Simulation summary

CH₃CH₂CH₂CH₃(ads) on Co(0001) by r2SCAN+rVV10//rev-vdW-DF2 (remark: the same calculation in rev-vdW-DF2 missed its lab check on binding energies) -> harmonic free energy of adsorption at 10 Pa and 200 °C 0.56 eV, harmonic free energy of adsorption at 10 Pa and 300 °C 0.79 eV, harmonic free energy of adsorption at 10 Pa and 400 °C 1.01 eV
gas-phase dissociation SbH2(NHMe) → SbH2 + NHMe by CCSD(T)//ωB97X-D3(BJ) (remark: not checked against measurements) -> 0 K bond dissociation energy 2.33 eV
gas-phase reaction C6H5NH2 + Si(OH)(OSiH3)3 → H2O + Si(OSiH3)3(NHC6H5), second reactant: a molecular model of a lone silanol; surface modeled: silica by transition-state theory with Eckart tunneling on ωB97M-V//ωB97X-D3(BJ) (remark: not checked against measurements) -> log₁₀ of the rate coefficient in cm³ molecule⁻¹ s⁻¹ at 100 °C in the high-pressure limit -33.3, log₁₀ of the rate coefficient in cm³ molecule⁻¹ s⁻¹ at 200 °C in the high-pressure limit -30.1, log₁₀ of the rate coefficient in cm³ molecule⁻¹ s⁻¹ at 300 °C in the high-pressure limit -28.0, log₁₀ of the rate coefficient in cm³ molecule⁻¹ s⁻¹ at 400 °C in the high-pressure limit -26.4
β-phase Si₃N₄(0001) with 6.0 NH₂ and 6.0 NH per nm² and 1.3 HF per nm² adsorbed on it, reaction HF(g) → HF(surface, split or whole), 1.50 nm² cell by HSE06//r2SCAN+rVV10 (remark: not checked against measurements) -> mean energy change of the reaction on going from zero to this coverage -0.96 eV, mean energy of reaction for raising the coverage from 0.7 per nm² to this value -1.12 eV
an O vacancy in amorphous In-Zn oxide (In:Zn = 1:3), 153-atom sample no. 4 by DD-PBE0 + transition-state theory with r2SCAN prefactors (remark: a learned potential made the glass; not checked against measurements) -> common logarithm of the defect's diffusion coefficient in cm² s⁻¹, charge state +2, 100 °C -18.1, common logarithm of the defect's diffusion coefficient in cm² s⁻¹, charge state +2, 200 °C -14.9, common logarithm of the defect's diffusion coefficient in cm² s⁻¹, charge state +2, 300 °C -12.8, common logarithm of the defect's diffusion coefficient in cm² s⁻¹, charge state +2, 400 °C -11.4
monoclinic (P21/c) Hf0.5Zr0.5O2 with Y on 6.25% of the cation sites and compensating vacancies on 1.56% of the O sites, clamped to the polar phase's (001) plane at -2% biaxial strain, in its own lowest orientation, one quasi-random Hf15Zr15Y2O63 cell by DFT-LDA (remark: not checked against measurements) -> total energy relative to the ferroelectric orthorhombic (Pca2_1) film -14.6 meV per formula unit
InGaZnO₄ in a low-density amorphous state at 5.53 g/cm³, H atom (neighbours Ga at 1.61 Å (which has 4 O), Zn at 1.71 Å (4 O); nearest O at 2.35 and 2.68 Å) at interstitial H (charge -1; as H on metal; nearest metals Ga at 1.6 Å, Zn at 1.7 Å, Ga at 3.1 Å, Ga at 3.1 Å and Ga at 3.1 Å) by r²SCAN (remark: such values missed their lab check, which had only other elements; a learned potential made the glass; usually not the lowest form at this charge) -> ²H quadrupolar coupling constant (C_Q) 0.084 MHz, quadrupole asymmetry parameter η 0.27
SnF₄(001) facet, reaction Sn(hfac)3* + F* + Hhfac(g) → Sn(hfac)4* + HF(g) at a top Sn atom (originally bonded to 6 F), 1.65 nm² cell by ωB97M-V//r2SCAN+rVV10 (remark: not checked against measurements; a state may be metastable; crowded by its periodic images) -> reaction energy ΔE for taking up the ligand 1.08 eV
the transition state of the gas-phase reaction Al(CH3CH(CH3)O)(CH3)2 + cyclo[OSiH2OSiH2OSiH2OSiH2] → Al(OSiH2OSiH2OSiH2OSiH2CH3)(CH3CH(CH3)O)(CH3), singlet path; second reactant: a molecular model of a siloxane ring of four Si; surface modeled: silica by ωB97X-D3(BJ) -> length of the forming Si–C bond 2.14 Å, Si–C Mayer bond order (forming bond) 0.67
aqueous cleavage of the Si-O bond of SiF3-OSO2OH (a cluster model of SiO2 in sulfuric acid) by H3PO4, 3 further explicit waters, etchant at 1 mol/L, associative path by B3LYP-D4/C-PCM (remark: this method missed its lab check) -> free energy rise between the two structures that determine the ωB97M-V barrier (25 °C) 33.6 kJ mol⁻¹
NiAl (Pm-3m), (211) surface by rev-vdW-DF2 (remark: not checked against measurements) -> work function φ 4.61 eV; vs experimental value: NiAl (CsCl structure (B2), Pm-3m): work function = 4.81 eV ((110) face, photoemission low-energy cutoff)
thermal ALD of MoSi₂ on the Si-terminated (112) face of MoSi₂ in its tetragonal structure (Mo(PF₃)₆ pulse, then SiCl₄ pulse, then H₂ pulse), doses: 10 Pa for 2 s then 100 Pa for 10 s then 100 Pa for 10 s, with 5 s purges by a mean-field microkinetic model on optB88-vdW//rev-vdW-DF2 (worse than guessing on published processes) (remark: this model missed its lab check; no growth of MoSi2; that may be false, as this functional puts deposition too far uphill) -> net Mo GPC at 100 °C 0.00 atoms/nm², net Si GPC at 100 °C 0.00 atoms/nm², net Mo GPC at 200 °C 0.00 atoms/nm², net Si GPC at 200 °C 0.00 atoms/nm², net Mo GPC at 300 °C 0.00 atoms/nm², net Si GPC at 300 °C 0.00 atoms/nm²
ZrHfO₄ (Pc), Hf vacancy, polar orthorhombic phase, Hf and Zr in alternate (001) planes, charge -1, spin 1/2, about C1 symmetry, nucleus: Zr with 7 O at 1.98 to 2.29 Å, 4.63 Å from the atom with the most spin by HSE (remark: the state is in doubt) -> ⁹¹Zr nuclear quadrupole coupling constant (NQCC) 27.3 MHz, η 0.78, Voronoi atomic spin population ρ 0.000 electrons
lone Au ad-atom directly on TiN(100), with no layer in between by transition-state theory on rev-vdW-DF2 with r2SCAN+rVV10's prefactor (remark: the same calculation in r2SCAN+rVV10 missed its lab check on barriers; the program warned about an electronic state; only a scale, as the barrier is under 3 kT) -> site-to-site jump frequency per path along the easiest direction at 25 °C 9.6e+10 s⁻¹, site-to-site jump frequency per path along the easiest direction at 100 °C 1.3e+11 s⁻¹, site-to-site jump frequency per path along the easiest direction at 250 °C 1.9e+11 s⁻¹, site-to-site jump frequency per path along the easiest direction at 400 °C 2.3e+11 s⁻¹
O at an interstitial site in amorphous In-Ga oxide (In:Ga = 2:1 at. ratio), charge -2, as an oxide ion, with O bonded to Ga at 1.83 Å, Ga at 1.91 Å, In at 2.16 Å by r²SCAN (remark: a learned potential made the glass) -> highest defect-mode frequency in the harmonic, fixed-host approximation 621 cm-1, Bader effective charge of that O -1.32 e
Mo(NH₂)F₂* dissociation to MoF₂* + NH₂* on β-Mo₂N(001) (Mo/N termination) by rev-vdW-DF2 -> breaking Mo-N bond distance at the TS 3.17 Å, absolute value of the transition-state imaginary frequency, frozen slab 151 cm-1, net charge on the adsorbate at the saddle point (Bader partitioning) -1.08 e, ΔE_ZPE‡ for the forward reaction -0.05 eV
gaseous ZrCl2(NH2), name: amidodichlorozirconium by ωB97M-V//ωB97X-D3(BJ) (remark: not checked against measurements) -> VIE 7.29 eV, adiabatic ionization potential 7.15 eV, E(neutral) − E(anion) with both at the neutral equilibrium geometry 0.76 eV, adiabatic electron affinity (AEA) 0.92 eV, vertical detachment energy of the anion 1.12 eV
bare Si(100), with buckled dimers (p(2×2)) versus methylated amorphous SiO2 (a model of SiOCH), with 2.8 Si-CH3 and 1.4 OH per nm², initial uptake of SiHCl3 with no inhibitor, precursor at 10 Pa by transition-state theory on optB88-vdW//r2SCAN+rVV10 (no better than guessing on published processes) (remark: r2SCAN+rVV10 missed its lab check on sticking probabilities; first steps on ideal surfaces, not a film's selectivity; one patch of a glass that a learned potential made; the slab may have a lower form; this approach missed its lab check on selectivity; uptake on SiOCH may be too high) -> base-10 logarithm of the relative uptake rate on bare silicon versus SiOCH at 400 °C 5.0, base-10 logarithm of the relative uptake rate on bare silicon versus SiOCH at 500 °C 4.4, base-10 logarithm of the relative uptake rate on bare silicon versus SiOCH at 600 °C 3.7
perovskite-type BaTiO₃ in which aluminum replaces 1 of the titanium atoms and fluorine replaces 1 of the oxygen atoms in 8 formula units, lowest arrangement found, stress-free, space group Cm by r2SCAN+rVV10 (remark: not checked against measurements) -> effective coordination number of Ti 5.3, Δr_max(Ti) from the ideal site 0.27 Å, average distance from Al to its bonded neighbors 1.958 Å, minimum Al bond distance d_min 1.926 Å, effective coordination number of Al 6, Δr_max(Al) from the ideal site 0.05 Å
gaseous GeHEt3, name: triethylgermane by ωB97M-V//ωB97X-D3(BJ) -> C 2p contribution to the orbital from which the electron is removed in vertical ionisation 64 %, Ge 4p contribution to the orbital from which the electron is removed in vertical ionisation 19 %, H 1s contribution to the orbital from which the electron is removed in vertical ionisation 13 %, r_rms (ionized orbital, vertical ionization) 2.2 Å
polar orthorhombic (Pca21) Hf0.5Zr0.5O2 with Sr on 6.25% of the cation sites and compensating vacancies on 3.12% of the O sites, stress-free, one quasi-random Hf15Zr15Sr2O62 cell by r2SCAN+rVV10 -> mean static dielectric constant at fixed strain 23.2, static relative permittivity εr along the long axis a at constant strain 20.8, static dielectric constant along b at fixed strain 23.4, κ along the polar axis c (static, fixed strain) 25.5
the reaction CHCHCHCHCC* → CCHCHCHCC* + H* on Si-terminated tetragonal WSi2(112) by RPBE//rev-vdW-DF2 (remark: not checked against measurements; the surface itself rearranges) -> energy of reaction with all species adsorbed separately 0.03 eV
polar orthorhombic (Pca21) Hf0.5Zr0.5O2 with Y on 6.25% of the cation sites, compensating vacancies on 1.56% of the O sites and uncompensated vacancies on 1.56% of the O sites, stress-free, one quasi-random Hf15Zr15Y2O62 cell, uniform polarization reversal with oxygen crossing the cation planes, through Pbcm by r²SCAN (remark: the same calculation in r2SCAN+rVV10 missed its lab check; real films switch at far lower fields) -> ideal coercive field from the steepest point of the switching energy profile, forward 17.1 MV/cm, backward-switching intrinsic Ec, from the steepest gradient of the energy–polarization path 16.5 MV/cm
a-InGaZnO (In:Ga:Zn = 2:1:2), Zn atom (neighbours O at 1.93, 1.97 and 2.01 Å; H at 1.62 Å; nearest metal Zn at 3.00 Å; 1.62 Å from the defect) at interstitial H (charge -1; as H on metal; nearest metals Zn at 1.6 Å, In at 2.1 Å, Zn at 2.5 Å, Ga at 2.5 Å and Zn at 3.2 Å) by r2SCAN ΔSCF (remark: not checked against measurements; a learned potential made the glass; usually not the lowest form at this charge; includes a lasting rearrangement of the glass; without the cell's charged background, about 0.2 eV higher per unit of positive charge) -> ΔBE(Zn 2p) relative to the Zn mean in the defect-free film -0.31 eV